CdTe (space group P4_2/mnm, #136) by DFT (r2SCAN) => computed electronic band gap 1.28 eV [expt.: CdTe (F-43m): band gap 1.49 eV (300 K)]
Ni5Co (space group P4/mmm, #123) by HSEsol => computed electronic band gap 0.00 eV
ZnBe3Se4 (space group P-43m, #215), at 8 GPa by DD-r²SCANH => computed electronic band gap 3.81 eV
Zn2HgMg2Te5 (space group R3m, #160) by r²SCAN+D3(BJ)+SOC => computed electronic band gap 0.91 eV
Cs2Be2Br5Cl (space group Cm) by DFT (PBEsol) => computed electronic band gap 4.57 eV
Nb5W (space group Cmmm, #65) by hybrid DFT (HSE06) => computed electronic band gap 0.00 eV
PdLiKF6 (space group P312, #149), on the lattice of RbLiPdF6 by DFT (PBEsol) => computed electronic band gap 2.31 eV
ZnNa2SiS2Se2 (space group Fmm2, #42), -1.2% biaxial strain in the (010) plane by hybrid DFT (HSE06) => computed electronic band gap 2.13 eV
Mo2W2SeS7 (space group P1, #1) by HSE06+D3(BJ) => computed electronic band gap 1.28 eV
PtZnLa2O6 (space group R-3, #148) by hybrid DFT (HSE06) => computed electronic band gap 3.50 eV
Cs3H2F (space group Immm, #71), +1.5% biaxial strain in the (001) plane by DD-RSH-CAM+SOC => computed electronic band gap 5.49 eV
Sc2KF7 (space group Cmmm, #65) by ωB97X => computed electronic band gap 13.84 eV
Bi2Li2O2SSe (space group P4mm, #99) by rVV10 => computed electronic band gap 1.18 eV
Cs4I3F (space group Pm-3m) by DFT (LDA) => computed electronic band gap 3.67 eV
Sc6AlN7 (space group R-3) by optB86b-vdW => computed electronic band gap 0.18 eV
Ga3ZnTi2 (space group R-3m, #166), on the lattice of Zr2ZnGa3 by HSE12s+SOC => computed electronic band gap 0.00 eV
AlGaCu2S4 (space group I-4, #82) by hybrid DFT (HSE06) => computed electronic band gap 2.61 eV
anti-NiAs-type NbN, +1% biaxial strain in the (11-20) plane by hybrid DFT (HSE06) => computed electronic band gap 0.00 eV [expt.: unstrained NbN (Fm-3m): band gap 0 eV (a metal, no gap)]
Cs2ScAlTe4 (space group C2) by hybrid DFT (HSE06) => computed electronic band gap 2.80 eV
In2MgSe2Te2 (space group C2, #5) by r²SCANh => computed electronic band gap 2.03 eV
Sn3Ge8Si (space group P3m1, #156), +6.75% shear strain between [11-20] and [0001] by hybrid DFT (HSE06) => computed electronic band gap 0.00 eV
Al2RbKS4 (space group Pm, #6) by hybrid DFT (HSE06) => computed electronic band gap 4.27 eV
wurtzite ZnTe (space group P6_3mc, #186), +2.4% biaxial strain in the (0001) plane by evGW0@r²SCAN => computed electronic band gap 2.28 eV [expt.: ZnTe (P63mc): band gap 2.3 eV (nanostructure, micro-photoluminescence of single nanowires at room temperature)]
ZnSrO2 (space group Cmcm, #63) by hybrid DFT (HSE06) => computed electronic band gap 3.72 eV [expt.: ZnSrO2 (Pnma): band gap 3.95 eV (nanostructure, optical absorption edge)]